NaPb2S6I [Fm-3m] by PBE -> volume 25.4 Å^3/atom
YBa2Cu3O7 [Pmmm], +3% axial strain in the [100] direction by PBEsol (remark: doubtful) -> strain energy 4.532 meV per atom
Sn6SSe3Te2 [Cm], lattice parameters set to Ge6SSe3Te2 values by MACE-MPA-0 (machine-learned potential) -> Voigt–Reuss–Hill shear modulus 20.95 GPa, modulus of elasticity (Hill average) 58.02 GPa, ν_VRH 0.385, isotropic aggregate VP 4.028 km/s, vt (polycrystal) 1.743 km/s, θD from elastic constants 201.0 K
MoSSe [P-6m2], +1% axial strain in the [0001] direction by GFN1-xTB (tight binding) (remark: doubtful: it relaxed to a cell whose proportions differ from the given one's by over 8%) -> lowest Γ-point phonon frequency excluding acoustic modes (imaginary reported as negative) 17.60 1/cm
B2 AlNi [Pm-3m] by SevenNet-l3i5 (machine-learned potential) -> Voigt–Reuss–Hill shear modulus 45.23 GPa, modulus of elasticity (Hill average) 124.2 GPa, ν_VRH 0.373, isotropic aggregate VP 6.139 km/s, vt (polycrystal) 2.765 km/s, θD from elastic constants 405.3 K [measured: shear modulus 71.5 GPa (B2, 298 K), Young's modulus 188 GPa, Poisson's ratio 0.313 (298 K)]
periclase (MgO), at 20 gigapascals by PET-OMAD-S+D3(BJ) (machine-learned potential) -> volume 8.3 Å^3/atom [measured: MgO (Fm-3m) at ambient pressure: volume 9.34 Å³/atom (diffraction)]
AlB2P3 [Cmcm], at 3 gigapascals by rev-vdW-DF2 -> volume 16.3 Å^3/atom
RhIrO4 [Cmmm], shear strain of +3.38% between the [100] and [001] directions by PBE -> computed energy band gap 0.00 eV
O2-LiCoO2, -1.5% biaxial strain parallel to (0001) by PBEsol -> volume 7.8 Å^3/atom [measured: unstrained LiCoO2 (R-3m): volume 8.04 Å³/atom (298 K, diffraction)]
GeTe, two-dimensional (2D) nanosheet by HSE06@PBE -> computed Eg^dir 1.029 eV
PtNi7Si8 [Cm], at 5 gigapascals by rev-vdW-DF2 -> electronic DOS in a window of about ±0.4 eV centered on the Fermi energy 0.279 states/eV per atom
LaLuO3 [P3m1] by MACE-MPA-0+D3(BJ) (machine-learned potential) -> formation energy from the elements -3.71 eV/atom
Cs2MnSe2O6 [R-3m] by r2SCAN -> net magnetic moment μ 0.00 μB per atom
KYHf2O6 [P4/mmm] by PBE -> computed Eg^dir 3.440 eV
MgHfTa2O8 [P2] by PBE -> hole eff. mass (directional harmonic avg.) 2.268 m_e
TeMoO6 [Pmm2] by PBEsol (remark: doubtful) -> electronic DOS in a window of about ±0.2 eV centered on the Fermi energy 0.126 states/eV per atom